Calculated properties

formula	space group	case	functional	remark	cell volume per atom [A^3/atom]	observed
CoAlGe	P4/nmm, No. 129	-	PBEsol	-	14	-
CuSn₃O₄	P4mm, No. 99	-	rev-vdW-DF2	-	17	-
Au₂Ag₆Sb	Immm, No. 71	-	PBEsol	-	18	-
Nb₄Mn₃Fe	Pmmm, No. 47	biaxially strained by +1.6% in the (010) plane	PET-OMat-S (machine-learned potential)	-	15	-
La₃Si₂C₂	I4/mmm, No. 139	-	mBEEF	-	21	-
Sr2TeSe2	I4/mmm	at 1 GPa	PBEsol	-	29	-
CrRu₃	Pm-3m, No. 221	+1.6% strain applied along the [001] axis	vdW-DF-cx	-	13	-
Mn2Pd5Si	Pbam	-	MACE-MPA-0 (machine-learned potential)	not the ground state	15	-
C10H4F2O2S	Pnma	-	r2SCAN+rVV10	-	11	volume 11.22 Å³/atom (120 K, diffraction)
TlGaSSe	P6₃mc, No. 186	-	BEEF-vdW	-	29	-
ζ-dimanganese nitride	-	-	PBEsol	-	9	-
PdCo2Sn4	C2/m	+0.8% biaxial strain in the (100) plane	MACE-MPA-0 (machine-learned potential)	-	19	-
MgNi₂B₂	I4/mmm, No. 139	-	HSE12s	-	10	-
Hg₃SeTe₂	C2, No. 5	-	LDA	-	27	-
In3AlNAs3	P3m1	-1.2% biaxial strain in the (0001) plane	HSE06	-	23	-
scheelite-type strontium tungsten oxide	-	-	PET-OMat-S (machine-learned potential)	-	15	-
TiCo5	Cm	-0.75% biaxial strain in the (010) plane	MACE-MPA-0 (machine-learned potential)	-	12	-
CdZn₃SnO₆	R3m, No. 160	-	PBEsol	-	13	-
TlAgMnSnI₆	R3, No. 146	-	HSE06	-	39	-
α-CF4	C2/c	at 8 GPa	rVV10	-	9	CF4 (C2/c) at ambient pressure: volume 13.32 Å³/atom (diffraction)
PdO2F	C2221	-3% biaxial strain in the (010) plane	r2SCAN+SOC	-	11	-
Pb₃SnSe₂Te₂	P4/mmm, No. 123	-0.75% strain applied along the [110] axis	GFN1-xTB (tight binding)	-	27	-
Sr₂MgNbO₆	C2/m, No. 12	-	MACE-MPA-0 (machine-learned potential)	-	13	-
YRu₃Si₂	P6/mmm, No. 191	biaxially strained by -2% in the (10-10) plane	PBEsol	-	15	-
In₅CN₄	I4/m, No. 87	biaxially strained by +0.75% in the (110) plane	CHGNet 0.3.0 (machine-learned potential)	-	14	-
NbPd₂	Immm, No. 71	-	r2SCAN+SOC	-	16	-
NbPbAs	P4/nmm, No. 129	-	HSE06	-	21	-
RhSn	Pnma, No. 62	-	SevenNet-l3i5 (machine-learned potential)	doubtful: it relaxed to a cell whose proportions differ from the given one's by over 8%	19	RhSn (P213): volume 16.90 Å³/atom (diffraction)
LuPt₂Al₂	P4/nmm, No. 129	+2% strain applied along the [110] axis	PBEsol	-	18	-
In₄GeP₂Te	I-42m, No. 121	-	r²SCAN	-	29	-
Pb₃SeSTe	C2/c, No. 15	-	r²SCAN	-	30	-
Rb₂KNbO₄	I-42m, No. 121	-	r²SCAN	-	23	-